Computed values

Cu_Ru in RuCoAl₂ in Fm3̄m (1 in 8) was studied in DFT (PBE), where its lattice parameter a equals 5.866 Å, its mean dopant–neighbour distance over the 8 closest atoms equals 2.572 Å and its volume change per atom equals -0.211 %.

Within AM05, ZnB2CSi in Pmn21 (remark: doubtful: it includes the strain energy of another functional's geometry) is found to have a formation enthalpy of 0.42 eV atom⁻¹.

Within r2SCAN meta-GGA, the zinc tin trioxide (001) surface in C2/m (15.3 Å film) is found to have a conduction band minimum below the vacuum level of 5.97 eV.

Within r2SCAN meta-GGA, GaAl₂AsP₂ in Imm2 is found to have a calculated energy band gap of 1.77 eV.

Within DFT (PBE), the delafossite AgRhO₂ (112̄0) surface in R3̄m (6.2 Å film) is found to have a mean distance to the closest neighbouring atom of 2.034 Å, a film thickness (nucleus to nucleus) of 4.495 Å and a smallest interatomic separation of 1.995 Å.

Within DFT (PBEsol), Y_Sc⁰ (site 2 of 3) in YSc₂N₃ in P4/mmm (48-atom cell, from the pure elements) is found to have a ΔE_f of 0.44 eV.

Within DFT-LDA, Siᵢ⁰ in ordered Ge₀.₅Si₄.₅C₂ in Cm (42-atom cell) is found to have an electronic DOS in a window of about ±0.4 eV centered on the Fermi energy of 0.131 states/eV per atom.

Within GFN1-xTB (tight binding), diamond-cubic Ge in Fd-3m is found to have a calculated energy band gap of 0.00 eV.

Within PET-OMAD-S (machine-learned potential), InGaAlN₃ in P3m1 is found to have a formation enthalpy of -0.62 eV atom⁻¹.

N substituting for O (site 3 of 4) in Zn4GeSiO8 in P3m1 (1 in 16) was studied in PBEsol+U, where its net spin magnetization integrated over the cell equals 0.999 μ_B and its maximum site-projected spin moment equals 0.377 μ_B.

Within DFT (PBE), Pd_Ni (next to 4 Ni) in Cr23C6-type Ni₂₃B₆ (1 in 23) (remark: doubtful) is found to have an electronic DOS in a window of about ±0.4 eV centered on the Fermi energy of 1.044 states/eV per atom, a degree of spin polarisation around E_F of -13.10 % and a net spin magnetization integrated over the cell of 1.987 μ_B.

A 2D sheet of Hf₂ZrS₆ in C2/m (2 layers) was studied in PBE+D3(BJ), where its ionization energy equals 6.34 eV.

Within DFT (PBEsol), the (001) surface of Al in Fm-3m (8.0 Å film) (remark: doubtful: it includes the strain energy of another functional's geometry) is found to have a surface energy per unit area of 1.09 J m-2. Experiment gives Al (Fm-3m) a mean surface energy of 0.98 J/m² (solid-vapor surface).

Within r2SCAN meta-GGA, the (11-20) surface of Ga2AlBAs4 in P3m1 (3.8 Å film) (remark: doubtful: it includes the strain energy of another functional's geometry) is found to have a surface energy per unit area of 0.44 J m-2.

V_Hf⁰ in ordered Hf₀.₅Zr₀.₅Se₁.₅Te₀.₅ in P3m1 (24-atom cell) was studied in r²SCAN+D3(BJ), where its electronic DOS in a window of about ±0.4 eV centered on the Fermi energy equals 0.193 states/eV per atom.

Within r2SCAN meta-GGA, Ge_As in ordered In₀.₅Al₀.₅As₀.₅Sb₀.₅ in R3m (1 in 7) (remark: doubtful: it includes the strain energy of another functional's geometry) is found to have a substitutional energy of 0.97 eV.

the PtSeTe (101̄0) surface in P3̄m1 (6.8 Å film) was studied in DFT (PBEsol), where its WF equals 4.98 eV.

B substituting for C (site 2 of 3) in Ti8C5 in R-3m (1 in 10) was studied in DFT (PBEsol), where its lattice parameter a equals 6.109 Å, its cell length c equals 14.75 Å, its mean dopant–neighbour distance over the 6 closest atoms equals 2.199 Å and its volume change per atom equals 1.285 %.

Within PBE0@PBE, a 2D sheet of GaTeCl in Pnnm (1 layer) is found to have a conduction band minimum below the vacuum level of 3.58 eV.

Within PBE+D3(BJ), ordered Zr₀.₅Ti₀.₅SnS₄ in P2 is found to have a lattice parameter a of 5.741 Å, a lattice parameter b of 7.261 Å, a cell length c of 6.214 Å, a crystallographic density D_x of 4.058 g cm⁻³, a mean distance to the closest neighbouring atom of 2.474 Å and a β (conventional cell) of 90.85 degrees.

Within DFT-LDA, a 2D sheet of α-molybdic oxide in Pnma (2 layers) is found to have a calculated energy band gap of 1.45 eV. In experiments on bulk MoO3 (orthorhombic alpha-MoO3, Pnma), the band gap is 3.2 eV.

V_P⁰ in silver(I) phosphate in P4̄3n (32-atom cell, from the pure elements) was studied in SevenNet-l3i5 (machine-learned potential), where its ΔE_f equals 11.48 eV.

ordered Sc₀.₅Al₀.₅N in P3m1 was studied in DFT (PBE), where its lattice parameter a equals 3.340 Å and its cell length c equals 5.209 Å.

the MoGeSi (110) surface in I4mm (4.6 Å film) was studied in DFT (PBEsol), where its calculated energy band gap equals 0.00 eV.